Simulation summary

Within vdW-DF2, HfFe4Zn2Ge [P4/mmm] (remark: doubtful: it relaxed to a cell whose proportions differ from the given one's by over 8%) is found to have an average volume per atom of 13.9 Å³/atom.
Pb2TiBiSe6 [R-3] was studied in PET-OMat-S (machine-learned potential), where its average volume per atom equals 29.1 Å³/atom.
Within vdW-DF, TiCo [Pm-3m] (uniaxial [111] strain of -1.2%) is found to have an average volume per atom of 13.6 Å³/atom.
Within r2SCAN, VMoNi8 [Pmmm] is found to have an average volume per atom of 11.2 Å³/atom.
Within r2SCAN-L, V5Ru3 [P4/mmm] is found to have an average volume per atom of 13.4 Å³/atom.
Within CHGNet 0.3.0+D3(BJ) (machine-learned potential), Si6H14O5 [C2] (at 3 GPa) is found to have an average volume per atom of 9.5 Å³/atom.
Within r2SCAN, Ca2Pt2Zn [Immm] is found to have an average volume per atom of 20.9 Å³/atom.
ordered NaSbTe0.5Se1.5 [P1] was studied in PBEsol, where its average volume per atom equals 27.6 Å³/atom.
When SiO2 (P41212) is measured, the volume is 14.11 Å³/atom (10 K, diffraction). low cristobalite (SiO2) was studied in rigid-ion Morse (force field), where its average volume per atom equals 13.3 Å³/atom.
double perovskite Cs2NaScCl6 [Fm-3m] was studied in PBEsol, where its average volume per atom equals 28.3 Å³/atom.
In the lab, unstrained Ag (Fm-3m) shows a volume of 17.06 Å³/atom (diffraction). Ag (+0.75% equibiaxial strain in (110)) was studied in SCC-DFTB (tight binding), where its average volume per atom equals 19.4 Å³/atom.
ordered ZnS0.25Se0.75 [Pmn21] was studied in HSE06, where its average volume per atom equals 22.3 Å³/atom.
Within HSE06, MgTiO3 [R-3] (62% unlike-species pairs, R-3 ordering) is found to have an average volume per atom of 10.4 Å³/atom.
Within r2SCAN, V2Ta3Nb2C7 [R3m] (uniaxial [0001] strain of +0.8%) is found to have an average volume per atom of 10.6 Å³/atom.
TiSi [P4/mmm] was studied in SCAN, where its average volume per atom equals 14.4 Å³/atom.
Within HSE06, MgZn5Se2Te4 [P3m1] (uniaxial [1-100] strain of +0.75%) is found to have an average volume per atom of 27.8 Å³/atom.
In the lab, GaAs (F-43m) shows a volume of 22.59 Å³/atom (diffraction). SC16 GaAs [Pa-3] was studied in LDA, where its average volume per atom equals 20.4 Å³/atom.
BaSr2Ti3O9 [P-3m1] (+2.4% uniaxial strain along [11-20]) was studied in SevenNet-0 (machine-learned potential), where its average volume per atom equals 12.7 Å³/atom.
YRu3AlSn [P63/mmc] (+1.2% equibiaxial strain in (0001)) was studied in r2SCAN+D3(BJ)-ATM, where its average volume per atom equals 18.3 Å³/atom.
Gd2BiO2 [I4/mmm] was studied in PBEsol, where its average volume per atom equals 20.2 Å³/atom.
Within r2SCAN, Li4Ta3NbO12 [Im-3m] is found to have an average volume per atom of 12.2 Å³/atom.
Within MACE-MPA-0+D3(BJ) (machine-learned potential), Ba2Ca2Zn2AsPBi2 [Cm] is found to have an average volume per atom of 28.5 Å³/atom.
Experimentally, C26H18Se2 (P-1) at ambient pressure has a volume of 11.06 Å³/atom (292 K, diffraction). Within LDA, C26H18Se2 [P-1] (at 2 GPa) is found to have an average volume per atom of 8.8 Å³/atom.
ordered Rb0.75K0.25InBiH [R3m] was studied in PET-OMAD-S (machine-learned potential), where its average volume per atom equals 30.9 Å³/atom.